Simulation summary

Cs2Ba2BiSb in P-4m2
functional: r2SCAN
lowest Γ-point phonon frequency excluding acoustic modes (imaginary reported as negative): 18.30 1/cm

NaPbIrH6 in P3m1
functional: r2SCAN
remark: without LO-TO splitting
highest-frequency Γ mode without LO–TO splitting: 2066 1/cm

tetragonal Na2CdSnTe4 in I-4, no. 82, lattice parameters set to Na2ZnSnTe4 values
functional: HISS+SOC
computed energy band gap: 2.15 eV

Ag5In in P-62m
functional: HISS
DOS near EF (about ±0.2 eV): 0.222 states/eV per atom

cubic Sr2AuP in Fm-3m, no. 225
functional: r²SCAN+D3(BJ)
conduction-band effective mass: 0.16 m₀

pyrophyllite dehydroxylate (Al2Si4O11), uniaxial [010] strain of +1.5%
functional: HSE06+D3(BJ)
average volume per atom: 12.8 A^3/atom
experiment: unstrained Al2Si4O11 (P-1): volume = 13.02 Å³/atom (diffraction)

CuGaSnSe4 in I-4
functional: HSE06
average volume per atom: 25.4 A^3/atom

tetragonal WMo2Al in P42/mmc, no. 131
functional: PET-OMAD-S (machine-learned potential)
bulk modulus K: 235 GPa

SrCuSeF in P4/nmm, +2% uniaxial strain along [110]
functional: r2SCAN
remark: without LO-TO splitting
highest-frequency Γ mode without LO–TO splitting: 309 1/cm

orthorhombic GeSi9 in Imm2, no. 44
functional: r2SCAN
formation energy: 0.00 eV atom⁻¹

orthorhombic Pb2SeS3 in Fmm2, no. 42
functional: LDA
maximum zone-centre phonon frequency ω_max of the modelled cell: 458.6 1/cm

tetragonal AlB2N3 in I-4m2, no. 119, P = 3 GPa
functional: PET-MAD-S 1.6 (machine-learned potential)
average volume per atom: 7.2 A^3/atom